With PBEsol, we obtain for the (0001) surface of α-Ti (P63/mmc) (4.6 Å film) an E_vac − E_F of 4.30 eV. Experimentally, the (0001) surface of Ti (P63/mmc) has a work function of 4.45 eV ((0001) face). With LDA+U, we obtain for the (100) surface of VNbO4 (I-4m2) (5.8 Å film) a density of states within about 0.2 eV of the Fermi energy of 0.165 states/eV per atom, a degree of spin polarisation around E_F of 23.50 % and a maximum spin magnetic moment on a single atom of 1.655 μB. Calculations on a neutral Ne interstitial defect in half-Heusler YNiSb (24-atom cell, μ_i = μ_i(pure element)) with r2SCAN yield a formation energy E_f of 2.04 eV. With PET-OMat-S (machine-learned potential), we obtain for Ge2ScBiSeTe4 (No. 8) an ω_max(Γ) of the simulation cell of 204.7 1/cm. With rSCAN, we obtain for Pt2Al3 (10-10) (No. 164) (7.3 Å slab) a calculated bandgap of 0.00 eV. With PBEsol, we obtain for germanium telluride (10-10) (No. 194) (11.0 Å slab) a specific surface energy of 0.37 J/m². Calculations on ordered Sn0.5Ge0.5O2 (100) (No. 65) (9.7 Å slab) with PBE+D3(BJ) yield an E_vac − E_CBM of 7.03 eV. With PBE, we obtain for zinc silicon nitride (No. 14) a volume of 11.1 Å³ per atom.